Simulation summary

crystal & space group & system & functional & remark & result & lab value \\
\hline
RbAu(110) slab & Pm-3m, no. 221 & t_film = 11.9 Å & PBE & - & calculated VBM–CBM gap 0.93 eV & - \\
P-AuBr & - & - & PBEsol+D3(BJ) & - & calculated VBM–CBM gap 1.49 eV & - \\
cubic NaMgF3 & - & - & HSE06 & - & calculated VBM–CBM gap 8.12 eV & - \\
ordered GeS0.5Se0.5 & - & S_Se⁰ in a sheet, calculated in a cell of 36 atoms & r2SCAN & - & ionization energy 4.48 eV & - \\
Sr3Fe2O5 & Immm, no. 71 & - & PBEsol & - & DOS near E_F (about ±0.2 eV) 0.493 states/eV per atom; spin polarization ratio near the Fermi energy -69.66 %; arithmetic mean of the Voigt and Reuss shear moduli 66.39 GPa; Young's modulus E in the Hill approximation 163.9 GPa; largest local spin magnetic moment μ_spin 2.124 μB & ordered moment = 2.76 μB (for Fe, 1.4 K, neutron powder diffraction) \\
PbSnSTe & R3m & - & PBEsol & - & softest optical mode frequency at q = 0 (negative if unstable) 35.31 cm-1 & - \\
YSc2InN4 & I4/mmm, no. 139 & V_N⁰ (next to 1 In, 4 Sc and 1 Y), calculated in a cell of 32 atoms & r2SCAN & doubtful & total spin magnetic moment of the cell 0.445 μB; largest local spin magnetic moment μ_spin 0.077 μB & - \\
Na2SeO & P4/mmm, no. 123 & - & MACE-MPA-0 (machine-learned potential) & - & cell volume per atom 16.0 Å^3/atom & - \\
PbGe & F-43m & (110) surface, 9.1 Å film & WC & - & work function Φ 4.35 eV & - \\
zinc-blende CdS(110) slab & F-43m, no. 216 & t_film = 16.8 Å & HSE06@PBE & - & electron affinity χ 4.43 eV & CdS (P63mc): electron affinity = 4.5 eV (approximate value) \\
LiSc2Pt(110) slab & Fm-3m, no. 225 & t_film = 6.9 Å & r2SCAN & - & nearest-neighbor distance averaged over all atoms 2.797 Å; film thickness measured between the outermost atomic centers 6.927 Å; shortest interatomic distance 2.664 Å & - \\
AlBP2 & C2/m, no. 12 & C_P (next to 1 Al, 2 B and 1 P), substitution level 1/24 & SevenNet-l3i5 (machine-learned potential) & doubtful: it includes the strain energy of another functional's geometry & energy of substitution 1.76 eV & - \\